magnesium molybdate (MgMoO4) (#63), no spin by r²SCAN => ρ_calc 3.90 g cm⁻³, cohesion energy 5.60 eV per atom
V2Cr3Si (#129) by r²SCAN => ρ_calc 6.24 g cm⁻³, energy relative to the most stable decomposition products 74 meV per atom, cohesion energy 4.30 eV per atom, density of states at the Fermi level 0.45 per eV per atom
V6Fe12Ga5Ge (Pmmm) by r²SCAN => ρ_calc 7.99 g cm⁻³, energy relative to the most stable decomposition products 35 meV per atom, cohesion energy 4.42 eV per atom, density of states at the Fermi level 0.37 per eV per atom
YMgAuO3 (#14) by r²SCAN => ρ_calc 6.92 g cm⁻³, energy relative to the most stable decomposition products 153 meV per atom, cohesion energy 5.47 eV per atom
arsenic telluride (As2Te3) (#36), (100) slab by r2SCAN+D4 => surface energy per unit area 0.19 J m-2
MgZn3Se4 (#215), light: 450, lifetime: 1, gap: HSE06, bands: semilocal by AMSET (on r2SCAN's bands) => electron mobility μ_n in the solar cell 348.1 cm²/Vs, hole mobility μ_p in the solar cell 27.5 cm²/Vs
FeRu2 (#63) by r²SCAN => shear elastic modulus 131 GPa, modulus of elasticity 335 GPa
Zr3Mn2GaN (#227) by r²SCAN => ρ_calc 6.86 g cm⁻³, energy relative to the most stable decomposition products 16 meV per atom, cohesion energy 5.28 eV per atom, density of states at the Fermi level 0.46 per eV per atom
GdTaO4 (P21/c) by r²SCAN => spin-spiral stabilization energy relative to the most stable collinear configuration 0.0 meV per magnetic atom, twist rate of the spin spiral 0 ° per nm, deviation from collinearity of the nearest mutually rotated spins in the spin spiral 0.00 deg
Ti4V7Al (#164), double counting: fixed, bands: pbesol, kelvin: 600 by PBEsol+DMFT at 600 K with a fixed double counting, paramagnetic => paramagnetic DMFT band gap 0.0 eV, DMFT mass enhancement 1.77, Sommerfeld constant per formula unit calculated within DMFT 105.7 mJ/(mol K²), max. long-lived local moment m_z (DMFT, PM phase) 1.38 μ_B, max. local √⟨m_z²⟩ (DMFT) 2.33 μ_B
Mg2NiP2 (#12) by r2SCAN+rVV10 => ρ_calc 3.42 g cm⁻³, energy relative to the most stable decomposition products 67 meV per atom, cohesion energy 3.78 eV per atom, density of states at the Fermi level 0.22 per eV per atom
ThZr5Ni2 (Cm) by r²SCAN => shear elastic modulus 38 GPa, modulus of elasticity 100 GPa
RuV2O7 (#12) by r2SCAN+rVV10 => average volume per atom 13.5 Å³/atom
TiO2-II (Pbcn) by r2SCAN+U => formation energy -3.30 eV per atom [experiment: TiO2 (rutile, P42/mnm): formation enthalpy = -225 kcal/mol, or -3.252 eV/atom (298 K)]
Sr3O(O2)3 (#193) by r²SCAN => net spin moment 0.20 μB per atom
SnS6 (#2) by r2SCAN+rVV10 => bulk modulus K 15 GPa
Be4AlO4N (#166) by r²SCAN => shear elastic modulus 177 GPa, modulus of elasticity 423 GPa
MgSc3GeN5 (#6) by r²SCAN => average volume per atom 11.7 Å³/atom
Sr2RuO5 (#15) by r²SCAN => ρ_calc 5.60 g cm⁻³, energy relative to the most stable decomposition products -2 meV per atom, cohesion energy 5.19 eV per atom
MnP-type nickel monosilicide(001) surface, no spin by r²SCAN => work function φ 4.51 eV [experiment: NiSi (Pnma): work function = 4.84 eV (approximate value)]
K3DyF6 (#194) by r²SCAN => formation energy -3.40 eV per atom
FeCoAl2 (Imma), (114) surface by r²SCAN => work function φ 4.80 eV
Ni3V2O6 (#12) by r²SCAN => shear elastic modulus 90 GPa, modulus of elasticity 231 GPa
In3SnGeBiAs2(11-23) surface (#160) by r²SCAN => surface energy per unit area 0.55 J m-2
TiVRuAl (#216) by r²SCAN => lowest energy among non-FM spin configurations, referenced to FM 66 meV per magnetic atom
Mn5Ni5Ga2 (#38) by r²SCAN => average volume per atom 12.9 Å³/atom
Mg7Mn5V4O16 (#160) by r2SCAN+U => average volume per atom 10.0 Å³/atom
Ga2RuO5 (#10) by r²SCAN => net spin moment 0.00 μB per atom
Rb5GeO3(NH)(NH2) (#2) by B3LYP => calculated direct band gap 3.30 eV, ρ_calc 3.54 g cm⁻³
CoGe7 (P-43m) by r²SCAN => ρ_calc 5.36 g cm⁻³, energy relative to the most stable decomposition products 236 meV per atom, cohesion energy 3.77 eV per atom, density of states at the Fermi level 0.15 per eV per atom
AlPO4 (Cmmm) by r²SCAN => ion-clamped dielectric constant (r²SCAN) 3.29 [experiment: AlPO4 (P3221): electronic permittivity = 2.32 (in the basal plane, optical value quoted from Weber's handbook)]
Ba2TaO5 (#62) by r²SCAN => net spin moment 0.00 μB per atom